{"compound": "orthorhombic In4GaP4Sb", "space_group": "#44", "method": "DFT-HSE06", "calculated smallest direct gap [eV]": 0.752}
{"compound": "monoclinic SnBr2I2", "space_group": "#15", "system": "under an applied pressure of 3 GPa", "method": "r2SCAN+D3(BJ)", "remark": "without LO-TO splitting", "highest zone-center phonon [cm⁻¹]": 268}
{"compound": "zinc-blende BeSe", "space_group": "F-43m", "system": "at 20 GPa", "method": "DFT-r2SCAN", "lattice constant a [Å]": 4.864, "density [g/cm³]": 5.078, "mean distance to the nearest neighbour [Å]": 2.106, "shortest distance from Be to its first shell of neighbours [Å]": 2.106, "longest distance from Be to its first shell of neighbours [Å]": 2.106, "change in volume [%]": -16.33, "measured": "BeSe (sphalerite, F-43m) at ambient pressure: a = 5.139 Å (298 K); BeSe (zincblende, F-43m) at ambient pressure: density 4.32 g/cm³ (calculated density)"}
{"compound": "orthorhombic Cs2AgAs", "space_group": "#63", "system": "+4.5% (001) biaxial strain", "method": "HISS+SOC", "calculated band gap [eV]": 1.80}
{"compound": "cubic Ba3SiO5 (tribarium silicate)", "space_group": "#215", "method": "DFT-r2SCAN", "formation energy [eV per atom]": -3.07}
{"compound": "MnTiF6", "space_group": "Fm-3m", "method": "LAK", "magnetic moment [μB per atom]": 0.62}
{"compound": "tetragonal WZnAl2", "space_group": "#119", "method": "DFT-PBEsol", "remark": "without LO-TO splitting", "highest zone-center phonon [cm⁻¹]": 361}
{"compound": "zircon-type gadolinium orthoarsenate", "system": "shear strain of +3.38% between the [110] and [001] directions", "method": "DFT-r2SCAN", "remark": "without LO-TO splitting", "highest zone-center phonon [cm⁻¹]": 878, "measured": "unstrained GdAsO4 (I41/amd): highest zone-centre phonon 887 cm⁻¹ (polarised Raman)"}